- monoclinic ordered P2Se2.5S0.5 (Cm): r2SCAN+D4 E_f 0.0 eV atom⁻¹
- hexagonal V2WC3 (P-62c): DFT (PBEsol) E_f -0.2 eV atom⁻¹
- monoclinic NaLiCO3 (lithium sodium carbonate) (C2/m): DFT (PBE) (remark: doubtful) mh* (harmonic average over directions) 2.480 m0
- (100)-oriented orthorhombic Ni2GeNb surface (Pmmn), 6.0-Å-thick slab: DFT (PBE) mean nearest-neighbour (NN) spacing 2.457 Å, z_max − z_min of the slab's atomic positions 4.536 Å, shortest nearest-neighbor distance 2.385 Å
- monoclinic Sc9Al2InN12 (C2/m): DFT (PBEsol) mean atomic volume 11 A^3/atom
- hexagonal Ta3Mn3Sn2 (P-6m2): DFT (PBE) (remark: doubtful: it includes the strain energy of another functional's geometry) E_f 0.1 eV atom⁻¹
- (110)-oriented 3C-silicon carbide surface, 15.4-Å-thick slab passivated with hydrogen: HSE06 hybrid DFT computed band-gap energy 2.6 eV; vs experimental value: bulk SiC (cubic 3C zincblende, F-43m): band gap 2.4 eV
- KAsF6 (R-3): DFT (PBEsol) computed direct band gap 5.075 eV
- W2Si3Ge (Amm2), (010) surface, 9.1 Å film: r2SCAN meta-GGA computed band-gap energy 0.0 eV
- hexagonal Al2CO (aluminum monoxycarbide) (P-6m2), (11-20) slab, 5.2-Å-thick slab: HSE06@PBE computed direct band gap 3.452 eV
- (010)-oriented orthorhombic Hf2NiCu surface (Amm2), 6.4-Å-thick slab: DFT (PBEsol) electronic DOS in a window of about ±0.2 eV centered on the Fermi energy 1.046 states/eV per atom
- tetragonal MnFe2Co (P4mm): DFT (PBEsol) net magnetic moment μ 2.0 μB per atom